[GGA-PBEsol] Nb2AuB2 [Cmmm, no. 65]: B0 = 233 GPa
[PET-OMAD-S (machine-learned potential)] AuAgTe4 [P2/c, no. 13]: B0 = 33 GPa [measured: bulk modulus = 41.1 GPa (low-pressure monoclinic P2/c, single crystal, 300 K, high-pressure XRD)]
[GGA-PBEsol] Ti2WCu [Fm-3m, no. 225]: B0 = 176 GPa
[SevenNet-0 (machine-learned potential)] Bi6O8S [R-3]: B0 = 19 GPa
[Stillinger-Weber (force field)] CdZn4Te5 [Imm2]: B0 = 51 GPa
[WC] NaAg2TlCl6 [R3]: B0 = 32 GPa
[PBEsol+D3] Mg2CdHgTe4 [I-4, no. 82]: B0 = 43 GPa
[HSE06] Zr5Al [Cmmm, no. 65]: B0 = 99 GPa
[GGA-PBEsol] EuLaZn3In [P3m1, no. 156]: B0 = 41 GPa
[MACE-MPA-0 (machine-learned potential)] Ti4S7O [P1, no. 1] (remark: doubtful): B0 = 22 GPa
[PET-MAD-S 1.6 (machine-learned potential)] La4Y4Bi3Sb [I4mm, no. 107]: B0 = 56 GPa
[PET-OMAD-S (machine-learned potential)] Rb2TiBrCl5 [I4mm, no. 107]: B0 = 12 GPa